r2SCAN+rVV10 run on rhombohedral LaNa2IO6 (space group R-3) finished: bulk modulus = 100 GPa
r2SCAN run on Sc2PtC (space group P63/mmc) finished: net magnetic moment μ = 0.00 μB/atom
r2SCAN+U run on orthorhombic Cr5Li6Na4F24 (space group Fddd) finished: crystallographic density D_x = 3.10 g cm⁻³, energy relative to competing phases = 41 meV per atom
the Hubbard-I limit (on PBEsol, with multiplets scaled to measurement) run on tetragonal InEu2KS4 (space group I-42m) finished: valence of the f ion in the Hubbard-I limit = 2
r2SCAN run on monoclinic Na3Cu2P3O12 (space group C2/c) finished: crystallographic density D_x = 3.47 g cm⁻³, energy relative to competing phases = 74 meV per atom, cohesive energy per atom = 4.68 eV per atom
HSE06 run on hexagonal AgSrP (space group P-6m2) finished: cell volume per atom = 23.7 Å³ per atom; vs expt.: AgSrP (P63/mmc): volume 23.09 Å³/atom (diffraction)
spin-polarised G0W0@HSE06 run on orthorhombic FeZnF4 (space group Cmmm), start: HSE06 finished: energy of the lowest unoccupied d state relative to the CBM (G0W0 on HSE06) = 2.32 eV
PBE0 run on LiFe2CrO4 (space group C2) finished: formation energy from the elements = -1.90 eV per atom
r2SCAN run on hexagonal ordered Ba0.5Sr0.5O (space group P-6m2) finished: crystallographic density D_x = 5.71 g cm⁻³, energy relative to competing phases = 73 meV per atom, cohesive energy per atom = 5.16 eV per atom
r2SCAN+D4 run on PCl9 (space group Imm2) finished: calculated electronic band gap = 2.44 eV
r2SCAN+D4 run on rhombohedral Se3S3Cl6 (space group R3) finished: cell volume per atom = 31.1 Å³ per atom
r2SCAN run on rhombohedral V2Ni3S6 (space group R-3) finished: crystallographic density D_x = 4.61 g cm⁻³, cohesive energy per atom = 4.53 eV per atom
PBE run on tetragonal PaAgO3 (space group I41/amd) finished: net magnetic moment μ = 0.00 μB/atom
r2SCAN run on tetragonal Fe2ZnLiO4 (space group I-4m2) finished: cell volume per atom = 9.2 Å³ per atom
r2SCAN+rVV10 run on monoclinic Sc2BaS4 (space group P21/m) finished: crystallographic density D_x = 3.31 g cm⁻³, cohesive energy per atom = 5.60 eV per atom
r2SCAN+U run on monoclinic HfCrRbF7 (space group C2/m) finished: crystallographic density D_x = 4.98 g cm⁻³, energy relative to competing phases = 17 meV per atom
r2SCAN+rVV10 run on rhombohedral WTl2RbO3F3 (space group R3) finished: bulk modulus = 41 GPa
r2SCAN run on orthorhombic RuSnS (space group Pmn21) finished: net magnetic moment μ = 0.00 μB/atom
r2SCAN run on L21 InTiCu2 finished: crystallographic density D_x = 8.08 g cm⁻³, energy relative to competing phases = 3 meV per atom, cohesive energy per atom = 3.87 eV per atom, D(E_F) = 0.45 per eV per atom
r2SCAN run on orthorhombic Zr2YLiO6 (space group Pmn21) finished: formation energy from the elements = -3.51 eV per atom
r2SCAN run on Na3Cr3Ti2O10 (space group Cm) finished: shear modulus = 45 GPa, Young's modulus = 117 GPa
HSE06 run on BaAg2S2 (space group P-3m1) finished: calculated electronic band gap = 1.96 eV
r2SCAN run on TiBeSi (space group P63/mmc) finished: shear modulus = 110 GPa, Young's modulus = 263 GPa
PBEsol run on LaGa2 (space group P6/mmm) finished: net magnetic moment μ = 0.00 μB/atom
r2SCAN run on LaMoZn12 (space group Fm-3c) finished: crystallographic density D_x = 7.39 g cm⁻³, energy relative to competing phases = 178 meV per atom, cohesive energy per atom = 2.01 eV per atom, D(E_F) = 0.38 per eV per atom
PBE run on Cr2Ta4O13 (space group C2/m) finished: largest atom-resolved magnetic moment = 2.29 μ_B, energy advantage of parallel spin alignment over the best alternative arrangement = -11.1 meV per magnetic atom
G0W0@r2SCAN run on trigonal Ca2SeCl2 (space group P-3m1) finished: calculated direct–fundamental quasiparticle gap difference (G₀W₀, electron–hole interaction neglected) = 0.56 eV
r2SCAN run on orthorhombic Al6Co2Ce (space group Pmma) finished: net magnetic moment μ = 0.00 μB/atom
r2SCAN+rVV10 run on tetragonal CaNaRbCl4 (space group P4122) finished: formation energy from the elements = -2.43 eV per atom
r2SCAN run on orthorhombic Ti2LaRbO6 (space group Amm2) finished: crystallographic density D_x = 5.62 g cm⁻³, energy relative to competing phases = 6 meV per atom, cohesive energy per atom = 6.41 eV per atom
r2SCAN run on tetragonal SnHfBa2O6 (space group P4/mmm) finished: cell volume per atom = 14.3 Å³ per atom
PBE run on elpasolite TlNaCs2F6 (space group Fm-3m) finished: crystallographic density D_x = 5.19 g cm⁻³, energy relative to competing phases = -45 meV per atom, cohesive energy per atom = 3.60 eV per atom